Calculated properties

r²SCAN+rVV10 predicts that Ba2BiFeSe5 (Pnma, No. 62) has a volume of 29.4 Å³/atom.

r²SCAN+rVV10 gives BaSr4O5 (R-3m, No. 166) a volume of 17.7 Å³/atom.

r²SCAN+rVV10 gives SrAl2Te4 (P4/nbm, No. 125) a volume of 33.0 Å³/atom.

DFT (r2SCAN) gives Fe3Co4 (I4/mmm) a volume of 11.3 Å³/atom.

r²SCAN0 gives Sr23CaZr4O32 (Cmmm, No. 65) a volume of 17.1 Å³/atom.

r²SCAN+rVV10 predicts that Hf2B3 (R-3m, No. 166) has a volume of 11.1 Å³/atom.

DFT (r2SCAN) predicts that Zr5N3 (C2/c, No. 15) has a volume of 15.2 Å³/atom.

DFT (r2SCAN) gives Ta2NbC2 (R-3m, No. 166) a volume of 12.8 Å³/atom.

DFT (r2SCAN) gives Ac2Ir3Ga5 (Ibam, No. 72) a volume of 19.9 Å³/atom.

r²SCAN+U predicts that Li3Cr2(PO4)2F2 (P-1, No. 2) has a volume of 10.6 Å³/atom.

DFT (r2SCAN) predicts that Sr5Nb5O17 (Pnnm, No. 58) has a volume of 13.7 Å³/atom. Experimentally, it has a volume of 13.62 Å³/atom (295 K, diffraction).

DFT (r2SCAN) gives Cr5Ga (P-3m1, No. 164) a volume of 13.2 Å³/atom.

r²SCAN+rVV10 predicts that ThZn2 (P6/mmm, No. 191) has a volume of 21.1 Å³/atom. In experiments on it, the volume is 21.71 Å³/atom (diffraction).

DFT (r2SCAN) predicts that Pb15HfZr16O48 (Cm) has a volume of 14.4 Å³/atom.

r²SCAN+rVV10 gives Ge2Sb2Se5 (P-3m1) a volume of 25.0 Å³/atom.

r²SCAN0 predicts that Y8Sc7SbO24 (P-1, No. 2) has a volume of 12.4 Å³/atom.

DFT (r2SCAN) predicts that Ti3Ni4Al2 (P-3m1, No. 164) has a volume of 12.9 Å³/atom.

hybrid DFT (HSE06) gives Ca8Mn8VSi7O32 (Cm, No. 8) a volume of 12.9 Å³/atom.

DFT (r2SCAN) gives Mg5ZnO6 (C2/m) a volume of 9.3 Å³/atom.

r²SCAN+rVV10 gives AgSe2 (Pa-3, No. 205) a volume of 22.6 Å³/atom.

HSE06+D3 gives Ag2CdSnTe4 (I-42m, No. 121) a volume of 32.2 Å³/atom.

DFT (r2SCAN) predicts that Cu2BeGeS4 (I-4) has a volume of 17.1 Å³/atom.

r²SCAN+rVV10 gives Sc4GaTe3 (P2/c) a volume of 24.4 Å³/atom.

r²SCAN+D4 gives Si8Te7S (P-1) a volume of 26.1 Å³/atom.

hybrid DFT (HSE06) predicts that CaPbO3 (Pnma, No. 62) has a volume of 13.5 Å³/atom.

r²SCAN+rVV10 gives CuCd2GaTe4 (I-42m, No. 121) a volume of 30.6 Å³/atom.

r²SCAN+rVV10 gives GdO(NO2) (Cmme, No. 67) a volume of 13.8 Å³/atom.

revTPSS gives Mg2Pt6B (P4/mmm) a volume of 14.6 Å³/atom.

r²SCAN+rVV10 gives Ag2HfSe2S (Cmc21) a volume of 24.7 Å³/atom.

rev-vdW-DF2 predicts that 1T-HfS2 (P-3m1, No. 164) (treated as non-magnetic) has a volume of 22.1 Å³/atom.

DFT (r2SCAN) gives CaSc4O6 (Cmcm) a volume of 11.6 Å³/atom.

r²SCAN+rVV10 predicts that In32As24P8Cl (Imm2) (no spin) has a volume of 27.4 Å³/atom.